Computed values

HfNi₆Ta in P-6m2, hexagonal, (11-20) biaxial strain, ε = +2% / PBEsol / ε_zz (z normal to the (11-20) plane): -1.408 %
NiPdSi₄ in R-3m, rhombohedral / PBEsol / calculated VBM–CBM gap: 0.00 eV
ordered Hf₀.₂₅Zr₀.₅Ti₀.₂₅O₂ in P2/m, monoclinic / PBEsol / conduction-band effective mass: 1.28 m_e
CsPbI2Br in Pmmm, started as P21/m / HSE06@PBE / calculated VBM–CBM gap: 2.81 eV
AgAl in R-3m, rhombohedral / AM05 / density of electronic states g(E) within roughly 0.2 eV on either side of the Fermi level: 0.336 states/eV per atom / orientationally averaged unscreened plasma frequency: 8.073 eV / basal-plane Drude plasma energy ħω_p: 8.492 eV / Drude ħω_p (c-axis component): 7.162 eV / orientation-averaged ρλ product: 8.699 10⁻¹⁶ Ω m² / resistivity–mean free path product in the basal plane: 7.651 10⁻¹⁶ Ω m²
B1 BaS / r2SCAN / mean atomic volume: 33.1 Å³ per atom; vs expt.: volume = 32.58 Å³/atom (diffraction)
HfCoNiSi2 in I-4m2 / r2SCAN+rVV10 / net magnetization: 0.24 μB per atom
F₄NaP in R-3m, rhombohedral / rev-vdW-DF2 / hole effective mass m_h* harmonically averaged over directions: 3.553 m_e
HfO₆SnZn₂ in R3, rhombohedral / PBEsol / static dielectric constant ε_0: 22.5
AgCuS in Cmcm, +1.5% biaxial strain in the (001) plane / PET-OMat-S (machine-learned potential) / elastic strain energy: 3.495 meV/atom / mean in-plane stress (negative in compression): 1.897 GPa
AgAuSn₂ in P-3m1, trigonal / PET-OMat-S (machine-learned potential) (remark: without LO-TO splitting) / highest phonon wavenumber at q = 0 (without LO–TO splitting): 170 1/cm
ordered AlAs₀.₅Sb₀.₅ in P-4m2, tetragonal / PBEsol / E_form: -0.25 eV atom⁻¹